DFT results

DFT (r2SCAN) gives B-Gd$_{2}$O$_{3}$ a mean atomic volume of 14 Å³/atom. Measurements on Gd2O3 (Ia-3) find a volume of 15.70 Å³/atom (diffraction). r2SCAN+rVV10 gives tetragonal BeCd$_{4}$Te$_{5}$ (I$\bar{4}$m2) a total magnetic moment per atom of 0.0 Bohr magnetons per atom. DFT (r2SCAN) gives monoclinic Zn$_{2}$CdMgS$_{4}$ (Pc) a mean atomic volume of 22 Å³/atom. hybrid DFT (HSE06) gives Pr2Te4O11 (C2/c) (remark: 4f levels left out) a calculated energy band gap of 4.8 eV. hybrid DFT (HSE06) predicts that trigonal BaSb$_{2}$O$_{6}$ (P$\bar{3}$1m) has a calculated energy band gap of 4.9 eV. DFT (r2SCAN) gives monoclinic In$_{15}$Cd$_{8}$AgBr$_{32}$(021) (Cm) a surface energy per unit area of 0.1 J m-2. DFT (r2SCAN) predicts that LiLaSe₂ (lithium lanthanum selenide) (P2₁/c) has a bulk modulus B of 54 GPa. an optimally tuned hybrid with spin-orbit coupling gives PbSnS3 (Pnma) a calculated energy band gap of 1.6 eV. Measurements on it find a band gap of 1.05 eV (orthorhombic). r2SCAN+rVV10 predicts that Tl4Zn3F10 (I4/mmm) has a degree of elongation of the equilibrium particle shape of 1, a flatness of the equilibrium crystal shape of 2.165, a Wulff area fraction of the main facet family of 53 %, a surface energy weighted by Wulff facet area fractions of 0.38 J m-2 and a formation energy of a 5-nanometer particle of -2.270 eV/atom. DFT (r2SCAN) predicts that rutile RuO$_{2}$(100) has a surface energy per unit area of 1.7 J m-2. DFT (r2SCAN) predicts that IrMoO6 (P21/c) has a largest atomic magnetic moment of 0.56 Bohr magnetons, a magnetization of 0.00 T, an absolute value of the spin polarization at E$_{F}$ of 0.00 % and an E(lowest non-FM order) − E(FM) of -61 meV per magnetic atom. DFT (r2SCAN) predicts that InGa2AlO6 (C2/c) has a static ε$_{r}$ of 10.